DFT (r2SCAN) gives HfMn4In (F-43m, no. 216) a B0 of 63 GPa.
Experiment gives Al2O3 (R-3c) a bulk modulus of 239 GPa (powder, X-ray diffraction under hydrostatic compression). DFT (r2SCAN) gives Al2O3 (alumina) (Pbcn, no. 60) a B0 of 256 GPa.
DFT (r2SCAN) gives ZrNbSb (I4/mmm, no. 139) a B0 of 133 GPa.
DFT (r2SCAN) predicts that Gd2Si2O7 (gadolinium pyrosilicate) (P-1, no. 2) has a B0 of 136 GPa.
DFT (r2SCAN) gives BaZr(BO3)2 (barium zirconium borate) (R-3, no. 148) a B0 of 97 GPa.
DFT (r2SCAN) gives Hf2NbGa2 (P4/mbm, no. 127) a B0 of 136 GPa.
DFT (r2SCAN) gives Pt2InSi2 (C2/m, no. 12) a B0 of 148 GPa.
DFT (r2SCAN) gives NbMn2 (Fd-3m, no. 227) a B0 of 103 GPa.
r2SCAN+U+rVV10 gives CoAuF6 (P-1, no. 2) a B0 of 34 GPa.
r2SCAN+rVV10 gives HgCd2Se2S (Cmc21, no. 36) a B0 of 56 GPa.
DFT (r2SCAN) gives TiMnCo2 (P4/mmm, no. 123) a B0 of 169 GPa.
r2SCAN+U predicts that Ni2ScSbO6 (R3, no. 146) has a B0 of 191 GPa.